{"compound": "Ba4PoS3", "space_group": "C2/m", "method": "r²SCANh", "mean atomic volume [Å³ per atom]": 36.2}
{"compound": "hafnium diantimonide", "space_group": "C2/m", "method": "r²SCAN+rVV10", "mean atomic volume [Å³ per atom]": 24.3, "experiment": "HfSb2 (Pnnm): volume 24.00 Å³/atom (diffraction)"}
{"compound": "BaTiO3", "space_group": "Amm2", "method": "HSE", "mean atomic volume [Å³ per atom]": 12.9, "experiment": "volume 12.87 Å³/atom (diffraction)"}
{"compound": "Cs8Zn8Mo12O47(O2)", "space_group": "P1", "method": "r²SCAN", "mean atomic volume [Å³ per atom]": 16.7}
{"compound": "KMg16Zn15Te31I", "space_group": "Cm", "method": "HSEsol", "mean atomic volume [Å³ per atom]": 31.2}
{"compound": "tin arsenide", "space_group": "C2/m", "method": "r²SCAN+rVV10", "mean atomic volume [Å³ per atom]": 27.9}
{"compound": "KNi2Si2", "space_group": "I4/mmm", "method": "r²SCAN", "mean atomic volume [Å³ per atom]": 18.9}
{"compound": "Ni2IrPt2", "space_group": "P2/m", "method": "r²SCAN", "mean atomic volume [Å³ per atom]": 13.4}
{"compound": "Mn4Se3Br2", "space_group": "P-3m1", "method": "r²SCAN+rVV10", "mean atomic volume [Å³ per atom]": 21.9}
{"compound": "LuAl2Te2S2", "space_group": "R-3m", "method": "HSE06+D3", "mean atomic volume [Å³ per atom]": 26.7}
{"compound": "Y3C2", "space_group": "C2/m", "method": "r²SCAN", "mean atomic volume [Å³ per atom]": 20.5}
{"compound": "V4GaC3", "space_group": "P63/mmc", "method": "r²SCAN", "mean atomic volume [Å³ per atom]": 10.3}
{"compound": "CsSc3Ta2W2O16", "space_group": "C2/c", "method": "HSE", "mean atomic volume [Å³ per atom]": 12.9}
{"compound": "Er2Ru2Sn", "space_group": "C2/c", "method": "r²SCAN", "mean atomic volume [Å³ per atom]": 20.9}
{"compound": "Cu2CdSnTe2S2", "space_group": "Fmm2", "method": "r²SCAN+rVV10", "mean atomic volume [Å³ per atom]": 25.1}
{"compound": "Li2Mg2W2O9", "space_group": "P-3c1", "method": "r²SCAN", "mean atomic volume [Å³ per atom]": 10.7}
{"compound": "Sc6CoTe2", "space_group": "P-62m", "method": "r²SCAN", "mean atomic volume [Å³ per atom]": 21.7}
{"compound": "Ga3AsS3", "space_group": "R3m", "method": "r²SCAN", "mean atomic volume [Å³ per atom]": 21.6}
{"compound": "NaPd2GaSe4", "space_group": "Pmmn", "method": "HSE", "mean atomic volume [Å³ per atom]": 22.3}
{"compound": "Ir5B2P", "space_group": "I4/mcm", "method": "r²SCAN", "mean atomic volume [Å³ per atom]": 12.7}
{"compound": "RuPt", "space_group": "R-3m", "method": "r²SCAN", "mean atomic volume [Å³ per atom]": 14.4}
{"compound": "Ga7Ti8SbO28", "space_group": "P1", "method": "HSE", "mean atomic volume [Å³ per atom]": 12.9}
{"compound": "Hf2PS2", "space_group": "P6_3/mmc", "method": "r²SCAN+rVV10", "mean atomic volume [Å³ per atom]": 20.7}
{"compound": "Ir2SnTe", "space_group": "Pmmn", "method": "r²SCAN", "mean atomic volume [Å³ per atom]": 19.8}
{"compound": "MgAl2SnN4", "space_group": "P-42_1c", "method": "r²SCAN", "mean atomic volume [Å³ per atom]": 12.1}
{"compound": "Li3Cd2Zn2NbS8", "space_group": "P-4", "method": "r²SCAN", "mean atomic volume [Å³ per atom]": 22.1}
{"compound": "Nb2VS4", "space_group": "Pnnm", "method": "r²SCAN", "mean atomic volume [Å³ per atom]": 17.3}
{"compound": "MgBe2Te3", "space_group": "Cmc21", "method": "r²SCAN", "mean atomic volume [Å³ per atom]": 26.0}
{"compound": "alpha-Fe6Ga5", "method": "r²SCAN", "mean atomic volume [Å³ per atom]": 13.2}
{"compound": "V5O9", "space_group": "P-1", "method": "r²SCANh", "mean atomic volume [Å³ per atom]": 11.1, "experiment": "volume 10.09 Å³/atom (diffraction)"}
{"compound": "Sc4TiTaC5", "space_group": "C2", "method": "r²SCAN", "mean atomic volume [Å³ per atom]": 13.3}
{"compound": "Ca20Si8O33(CO3)3", "space_group": "P1", "method": "BEEF-vdW", "mean atomic volume [Å³ per atom]": 13.9}